crystal  space group  functional  atomic volume [Å3/atom]  measured
wurtzite gallium antimonide  -  PBEsol  28.5  -
Re₂WTaTe₈  No. 6  optB88-vdW  27.4  -
aluminum nitride (AlN)  No. 216  PW91  10.7  AlN (P63mc): volume 10.43 Å³/atom (diffraction)
lithium bismuthate (LiBiO₃)  No. 167  PBEsol  12.0  -